When Ta2NiOs2Rh(012) [Pmma, orthorhombic] (no spin) is calculated with PBEsol, the E_surf is 2.98 J/m^2.

We ran r2SCAN on Zn3FeTa2N6 [P21] and found that its maximum atomic magnetic moment μ_max is 3.18 μB, its μ_0M is 0.00 T and its FM stabilisation energy against the most favourable competing order is -1 meV per magnetic atom.

We ran r2SCAN on Ca2Pd4Zn3 [Cmce, orthorhombic] and found that its calculated density is 7.33 g/cm³, its formation energy with respect to competing phases is 5 meV per atom, its cohesion energy is 3.44 eV per atom and its DOS at the Fermi level is 0.31 per eV per atom.

We ran r²SCAN+rVV10 on EuCuSb [P63/mmc, hexagonal] and found that its magnetic moment is 2.34 μB/atom. In the lab, EuCuSb (P63/mmc) shows a saturation moment per atom of 2.067 μB (hexagonal ABC-type layered, single crystal, 2 K, magnetisation).

We ran r2SCAN on MgCo8Al7 [Pm-3m, cubic] and found that its shear modulus is 139 GPa and its elastic modulus is 334 GPa.

We ran the study of doping limits (r²SCAN+rVV10, against HSE06's band edges) on LiCaSb [Pnma] and found that its E_F − E_V at the p-type doping limit is -1.10 eV and its E_CBM − E_pin for n-type doping is -0.39 eV.

We ran r2SCAN on Pd8InB [P3m1] and found that its calculated density is 11.01 g/cm³, its formation energy with respect to competing phases is 29 meV per atom, its cohesion energy is 4.45 eV per atom and its DOS at the Fermi level is 0.58 per eV per atom.

We ran r2SCAN on Gd2S3-type Sc2O3 [Pnma] and found that its shear modulus is 82 GPa and its elastic modulus is 213 GPa. As measured, Sc2O3 (Ia-3) has a shear modulus of 90.52 GPa (sonic resonance) and a Young's modulus of 228 GPa (polycrystal, 99.8% dense, ultrasonic pulse-echo).

When Os5B6 [P63/mmc, hexagonal] is calculated with r2SCAN, the V/N is 10.0 Å³/atom.

We ran r²SCAN+rVV10 on NaLi5Au3Sn3 [P3m1, trigonal] and found that its V/N is 17.6 Å³/atom.

When Na8Au2Te5Cl30 [P-1, triclinic] is calculated with r²SCAN+rVV10, the calculated density is 3.18 g/cm³ and the cohesion energy is 2.73 eV per atom.

We ran r2SCAN on Ba3Hf5O13(001) [I-4m2, tetragonal] and found that its E_ad (intact CH4, r2SCAN) is -0.31 eV.